Simulation summary

Task: estimate the HSE06 result for CeMnSi in P4/nmm, no. 129.
Answer: volume 18.1 A^3/atom

Q: What does HSE06 give for IrN2 in P21/c, no. 14 (ε_biax = +1.2% in the (010) plane)?
A: The theoretical lowest direct bandgap is 1.736 eV, the E_strain is 7.846 meV per atom and the average in-plane stress (σ_xx + σ_yy)/2 (tensile > 0) is 11.40 GPa.

Task: estimate the r2SCAN result for CaMg2Al2N4 in Cm, no. 8.
Answer: static ε_r 15.0

Q: What does PET-OMAD-S (machine-learned potential) give for Na2O in Fm-3m?
A: The polycrystalline Poisson's ratio ν (Hill average) is 0.247, the aggregate compressional wave velocity V_P is 6.061 km s⁻¹, the transverse acoustic velocity v_T in polycrystalline form is 3.512 km s⁻¹ and the Debye temperature derived from elastic moduli is 479.4 K.

Task: estimate the r2SCAN result for monoclinic HfO2 (ε_biax = -1% in the (010) plane) (remark: without LO-TO splitting).
Answer: top zone-centre optical mode 781 cm⁻¹
When unstrained HfO2 (P21/c) is measured, the highest zone-centre phonon is 773 cm⁻¹ (Raman scattering).

Q: What does r²SCAN+D3(BJ) give for GaPSiSe in P3m1?
A: The electron band mass is 0.30 m₀.

Task: estimate the PBEsol result for ScTl2InCl6 in R3, no. 146.
Answer: volume 30.5 A^3/atom

Task: estimate the HSE06 result for Ba5SrTe2Se4 in C2/m, no. 12.
Answer: formation energy per atom -2.19 eV per atom

Task: estimate the HSE06+D3 result for SbNS2Cl6 in Immm, no. 71 (under 1.5 GPa).
Answer: theoretical band gap 2.69 eV

Q: What does r2SCAN give for TiNiCo4 in F-43m, no. 216 (at the lattice parameters of TiIrCo4) (remark: doubtful)?
A: The lowest zone-center optical phonon frequency (negative if imaginary) is 27.18 cm⁻¹.

Q: What does HSE06 give for Pt5AlP in P4/mmm, no. 123?
A: The theoretical band gap is 0.00 eV.

Task: estimate the r²SCAN+D3(BJ) result for CdI2-type NiO2 (+0.8% strain applied along the [1-100] axis) (remark: without LO-TO splitting).
Answer: top zone-centre optical mode 679 cm⁻¹

Q: What does rVV10 give for SrCdAsI in R-3m, no. 166 (remark: without LO-TO splitting)?
A: The top zone-centre optical mode is 169 cm⁻¹.

Q: What does PET-OMAD-S (machine-learned potential) give for Ti2W in P-3m1?
A: The formation energy per atom is 0.00 eV per atom.

Task: estimate the PBEsol result for LaPdAs2 in R-3m (remark: without LO-TO splitting).
Answer: top zone-centre optical mode 173 cm⁻¹

Task: estimate the r2SCAN result for V5RuSi2 in P-4m2, no. 115.
Answer: near-Fermi-level density of states (DOS, window half-width ≈ 0.2 eV) 0.479 states/eV per atom